First-principles data

With PBE+D3(BJ), we obtain for WS2 [P6_3/mmc] ((0001) biaxial strain, ε = +4.5%) a volume of 18.8 Å³/atom. In the lab, unstrained WS2 (P63/mmc) shows a volume of 17.68 Å³/atom (diffraction).
Calculations on YSc4Al2N7 [I4mm] (-0.8% biaxial strain in the (100) plane) with SevenNet-l3i5 (machine-learned potential) yield an energy relative to the unstrained cell of 1.642 meV/atom and a mean in-plane stress, positive in tension of -2.922 GPa.
Calculations on Na2YAgBr6 [Fm-3m] with MACE-MPA-0 (machine-learned potential) yield a volume of 35.7 Å³/atom.
Calculations on NiAl2 [I4/mmm] ((001) biaxial strain, ε = -0.5%) with DFT (PBEsol) (remark: without LO-TO splitting) yield a top optical phonon of 451 cm-1.
With DFT (PBEsol), we obtain for ZrCuPb2 [P4/nmm] a lattice constant a of 4.311 Å, a lattice constant c of 9.102 Å, a density of 11.18 g/cm³, a mean distance to the nearest neighbour of 2.863 Å, a shortest distance from Zr to its first shell of neighbours of 3.016 Å and a longest distance from Zr to its first shell of neighbours of 3.257 Å.
Calculations on GeSi2 [Imm2] ((001) biaxial strain, ε = +1.6%) with DFT (r2SCAN) (remark: without LO-TO splitting) yield a top optical phonon of 476 cm-1.
With RPBE, we obtain for Ge3Sc2Se3Te3 [C2/m] a calculated band gap of 0.31 eV.
Calculations on ZrNbN2 [P4/mmm] with DFT (r2SCAN) (remark: without LO-TO splitting) yield a top optical phonon of 516 cm-1.